tetragonal barium tritelluride [P-42_1m] by r²SCAN+rVV10 → cell volume per atom 35.0 A^3/atom
monoclinic Sc6CN2 [C2/m] by r2SCAN → cell volume per atom 16.5 A^3/atom
rhombohedral ordered Ba0.5Sr0.5Zn [R3m] by r²SCAN+rVV10 → cell volume per atom 36.3 A^3/atom
Cr0.5Zr0.5N [Fm-3m], random alloy by r2SCAN → cell volume per atom 10.7 A^3/atom
dolomite-type SrSn(BO3)2 by r2SCAN → cell volume per atom 11.9 A^3/atom [measured: volume 11.82 Å³/atom (diffraction)]
CdGe0.625Si0.375P2 [I-42d], chemically disordered alloy by r2SCAN → cell volume per atom 22.0 A^3/atom
Cu3AsS2.5Se1.5 [I-42m], chemically disordered alloy by r2SCAN → cell volume per atom 19.3 A^3/atom
rhombohedral BaCaPdZn [R3m] by r²SCAN+rVV10 → cell volume per atom 32.4 A^3/atom
GdTi0.75Mn0.25O3 [Pnma], chemically disordered alloy by r²SCAN+U → cell volume per atom 12.0 A^3/atom
hexagonal BaV6O11 [P6_3/mmc] by r2SCAN → cell volume per atom 10.7 A^3/atom
IrAs1.5Sb1.5 [Im-3], chemically disordered alloy by r2SCAN → cell volume per atom 22.3 A^3/atom
rhombohedral Bi8Te3 [R-3m] by r²SCAN+rVV10 → cell volume per atom 35.0 A^3/atom
rhombohedral MgPdF6 [R-3] by r2SCAN → cell volume per atom 12.0 A^3/atom [measured: volume 12.06 Å³/atom (diffraction)]
monoclinic BiPaSe4 [P2/m] by r²SCAN+rVV10 → cell volume per atom 30.6 A^3/atom
orthorhombic BaSrTa2O7 [Immm] by r2SCAN → cell volume per atom 14.4 A^3/atom [measured: volume 14.35 Å³/atom (diffraction)]
In0.367Ga0.633N [P63mc], random alloy by r2SCAN → cell volume per atom 12.8 A^3/atom